Simulation summary

According to rev-vdW-DF2, monoclinic WSn2Se6 (space group C2/m) has a V/N of 24.7 Å³ per atom. At the DFT-PBEsol level, tetragonal LaSc (space group P4/mmm) (+2% (001) biaxial strain) shows a V/N of 28.9 Å³ per atom. According to DFT-PBEsol, tetragonal IrAl2 (space group P4/mmm) has a V/N of 16.8 Å³ per atom. At the PET-OMat-S (machine-learned potential) level, orthorhombic Sc2Se3 (space group Pnma) (-2% (100) biaxial strain) shows a V/N of 20.9 Å³ per atom. At the PET-OMat-S (machine-learned potential) level, trigonal SrZn2Si2 (space group P-3m1) shows a V/N of 22.2 Å³ per atom. According to MACE-MPA-0 (machine-learned potential), orthorhombic Pb2SnTiO6 (space group Imm2) has a V/N of 13.6 Å³ per atom. Experimentally, WS2 (P63/mmc) has a volume of 17.68 Å³/atom (diffraction). According to rVV10, tungstenite (WS2) (space group P6_3/mmc) has a V/N of 18.6 Å³ per atom. According to MACE-MPA-0 (machine-learned potential), TlLi2CuO2 (space group I4mm) has a V/N of 12.8 Å³ per atom. At the DFT-PBEsol level, hexagonal BNbC2 (space group P6_3mc) shows a V/N of 10.0 Å³ per atom. At the MACE-MPA-0 (machine-learned potential) level, orthorhombic SrCaNi5Zn5 (space group Cmm2) (uniaxial strain ε = +3% along [100]) shows a V/N of 16.2 Å³ per atom. According to DFT-PBEsol, tetragonal Ga2PN (space group P-4m2) has a V/N of 15.8 Å³ per atom. In the lab, AgTe3 (R3m) shows a volume of 28.44 Å³/atom (diffraction). According to DFT (LDA), AgTe3 (space group Im-3m) has a V/N of 26.8 Å³ per atom. According to DFT-PBEsol, monoclinic AuTlMn3O8 (space group Cm) has a V/N of 11.4 Å³ per atom. According to PET-OMAD-S+D3(BJ) (machine-learned potential), trigonal Zn2SSe (space group P3m1) has a V/N of 20.1 Å³ per atom. At the DFT (LDA) level, monoclinic Cd2SSe (space group C2) shows a V/N of 25.9 Å³ per atom. Experimentally, unstrained NaAgO (I4/mmm) has a volume of 17.43 Å³/atom (diffraction). At the DFT-PBE level, NaAgO (space group I4/mmm) (+1% uniaxial strain along [001]) shows a V/N of 18.0 Å³ per atom. According to PET-OMat-S (machine-learned potential), trigonal Cd3Zn3S5Se (space group P3m1) (uniaxial strain ε = +1% along [11-20]) has a V/N of 23.8 Å³ per atom. At the LDA+SOC level, 2H-WTe2 (space group P6_3/mmc) shows a V/N of 24.1 Å³ per atom. Experiment gives K2PdCl4 (P4/mmm) a volume of 28.77 Å³/atom (diffraction). According to DFT-PBEsol, K2PdCl4 (space group I4/mmm) has a V/N of 26.1 Å³ per atom. At the DFT-PBE level, cubic Cs2NaGaF6 (space group Fm-3m) shows a V/N of 17.4 Å³ per atom. When MnPtSb (F-43m) is measured, the volume is 19.86 Å³/atom (diffraction). According to optB86b-vdW, half-Heusler MnPtSb has a V/N of 19.8 Å³ per atom. At the DFT-r2SCAN level, monoclinic LiCo2GaO4 (space group C2/m) (+3% (001) biaxial strain) shows a V/N of 10.0 Å³ per atom. According to DFT-PBEsol, B2 CoSi has a V/N of 10.4 Å³ per atom. At the SevenNet-0 (machine-learned potential) level, Y2Re4SiGeC2 (space group Amm2) shows a V/N of 16.0 Å³ per atom.